Computed values

* BiAs (space group #160), (11-20) slab, 16.7 Å thin film: DFT-PBE CBM depth below vacuum 4.39 eV
* YAlSi (space group Cmcm): DFT (LDA) density of electronic states g(E) within roughly 0.2 eV on either side of the Fermi level 0.292 states/eV per atom
* ordered GeS0.25Se0.75 (space group #6), substitutional bismuth on the selenium site (Bi_Se) (site 3 of 3), dopant: Bi, 8.33%: rev-vdW-DF2 unit-cell edge length a 4.394 angstrom, b-axis lattice constant 3.843 angstrom, lattice constant c 10.98 angstrom, ⟨d⟩ from the doped site to its 3 NNs 2.826 angstrom, change in average atomic volume 1.484 %
* orthorhombic PbF2, (010) slab, 7.8 Å thin film: PET-MAD-S 1.6 (machine-learned potential) specific surface energy 0.34 J m⁻²
* Al3BN4, atomically thin sheet: DFT-HSE06 E_vac − E_VBM 6.06 eV
* Pd5Ni (space group #164), substitutional gold on the palladium site (Au_Pd) (site 1 of 3), 1 of 20 replaced: PET-OMat-S (machine-learned potential) substitution energy E_sub -0.16 eV
* TaW2MoN4 (space group #156), (11-20) slab, 7.2 Å thin film: DFT-PBE vacuum work function 4.34 eV
* MoSSe (space group Pm): PBE+D3(BJ) directional harmonic mean hole mass ⟨1/m_h*⟩⁻¹ 0.865 m0
* Sc5InN6 (space group #12), (100) slab, 9.5 Å thin film: DFT-PBE (remark: doubtful: it includes the strain energy of another functional's geometry) specific surface energy 2.58 J m⁻²
* GaAlNAs (space group #160): DFT-PBE average volume per atom 17.1 Å³ per atom
* Hg2Zn3S5 (space group R3m): Stillinger-Weber (force field) bulk elastic modulus 86 GPa
* Co3CuAg2Sn2 (space group #25): DFT-PBE net magnetic moment μ 0.42 Bohr magnetons per atom
* Cd6S3Se2Te (space group #156), neutral vacancy on the cadmium sublattice (V_Cd) (site 1 of 6), 36 atoms per supercell: WC (remark: doubtful: the moment doesn't fit the electron count, so bands are partly filled on this k-mesh) net spin magnetic moment per cell 0.570 μB, maximum spin magnetic moment on a single atom 0.059 μB
* nickeline (NiAs), (11-20) slab, 11.0 Å thin film: DFT-PBE density of electronic states g(E) within roughly 0.2 eV on either side of the Fermi level 0.631 states/eV per atom
* LaOI (space group #129), atomically thin sheet, 2-layer-thick film: DFT (LDA) E_vac − E_VBM 6.73 eV
* Sn3GeSi2N8 (space group #6), neutral vacancy on the silicon sublattice (V_Si) (site 2 of 2), 28 atoms per supercell: rev-vdW-DF2 (remark: doubtful: the moment doesn't fit the electron count, so bands are partly filled on this k-mesh) net spin magnetic moment per cell 2.482 μB, maximum spin magnetic moment on a single atom 0.625 μB
* Hf3CoPd2Ge3 (space group #38), (010) slab, 11.8 Å thin film: DFT (LDA) vacuum work function 3.72 eV
* SiO2, (100)-oriented film, ~8 Å thick: DFT (LDA) CBM depth below vacuum 1.93 eV
* AlSb (space group #216), (110) slab, 17.5 Å thin film: HSEsol E_vac − E_VBM 5.32 eV [experimental value: ionisation energy 5.22 eV ((110) face)]
* BeSnAs2 (space group #160): MACE-MPA-0+D3(BJ) (machine-learned potential) bulk elastic modulus 71 GPa
* GaAlAs2 (space group Pmn21), (100) surface, 8.1 Å film: DFT-r2SCAN CBM depth below vacuum 4.03 eV
* ZrTa5C6 (space group C2/m), (100) surface, 14.4 Å film: DFT-r2SCAN density of electronic states g(E) within roughly 0.2 eV on either side of the Fermi level 0.352 states/eV per atom
* TiWAl6 (space group #12): EAM (force field) (remark: doubtful: it relaxed to a cell whose proportions differ from the given one's by over 8%) average volume per atom 16.8 Å³ per atom
* WMoO6 (space group Amm2): HSE06@PBE calculated E_gap 1.81 eV